DFT results

Compound	Space group	System	Method	Remark	Result	lab value
Cd4SnSe5	I4/mmm	-	r²SCAN	-	lattice constant a 4.072 Å; lattice constant c 28.66 Å; density 6.731 g/cm³; mean distance to the nearest neighbour 2.828 Å; shortest distance between two atoms 2.808 Å	-
FeMoV2	No. 225	Mn_Fe, 1 in 8	HSE06	-	substitution energy 0.26 eV	-
VO2	No. 141	-	PBEsol	-	density of states within about 0.4 eV of the Fermi level 0.639 states/eV per atom; spin polarisation near the Fermi level 89.78 %; largest spin moment on one atom 1.049 μB	-
CoLaSr	No. 63	(100) slab, 3.9 Å film	PBEsol+DMFT	-	computed band gap 0.00 eV	-
BiNa2Rb4As	No. 12	-	MACE-MPA-0 (machine-learned potential)	-	formation energy -0.34 eV/atom	-
TiO2-II	Pbcn	Co substituting for Ti, 25% Co	HSE06	-	computed widest gap near the Fermi level 1.673 eV; computed gap between filled and empty levels 1.673 eV; net spin moment of the cell 1 μB; largest spin moment on one atom 0.959 μB	TiO2 (Pbcn): optical gap = 3.18 eV (nanostructure, roughly, taken as an indirect gap, at an unstated temperature, by EELS and diffuse reflectance, on a nanocrystalline powder)
GaCuNiSr	No. 160	Zn_Cu, 1 in 8	r²SCAN	doubtful	substitution energy -0.21 eV	-
ZnWNb6	No. 139	V_Nb^0 (8-fold site), 32-atom cell, from the pure elements	PET-OMat-S (machine-learned potential)	-	formation energy 2.44 eV	-
Sn2Ni4Sr	No. 140	(101) slab, 13.7 Å film	HSE06	doubtful: it includes the strain energy of another functional's geometry	surface energy 1.20 J/m2	-
MoNbCr2N4	No. 156	(11-20) slab, 5.6 Å film	PBEsol	doubtful	density of states within about 0.2 eV of the Fermi level 0.658 states/eV per atom; spin polarisation near the Fermi level -8.32 %; largest spin moment on one atom 1.113 μB	-
fct PtCo	-	Si_Co, 1 in 16	PBEsol	doubtful	net spin moment of the cell 33.01 μB	-
Ga2Fe3Ge4	No. 63	-	optPBE-vdW	-	magnetic moment 0.19 μB/atom	-
MoTi3S4Se2Te2	No. 8	-	r2SCAN+D3(BJ)	-	density 4.960 g/cm³; mean distance to the nearest neighbour 2.476 Å; lattice constant a 11.91 Å; lattice constant b 6.782 Å; lattice constant c 7.525 Å; β of the conventional cell 120.7 °	-
Mn4GaAl5	C2/m	(010) surface, 7.9 Å film	r²SCAN	-	mean distance to the nearest neighbour 2.583 Å; distance between the film's outermost nuclei 6.481 Å; shortest distance between two atoms 2.531 Å	-
Pt5GaBi	P4/mmm	Sn substituting for Bi, 1 in 4	r2SCAN+SOC	-	density of states within about 0.4 eV of the Fermi level 0.383 states/eV per atom	-
LuH2O2Cl	No. 62	P_O (site 1 of 2), 1 in 16	r²SCAN	-	net spin moment of the cell 1 μB	-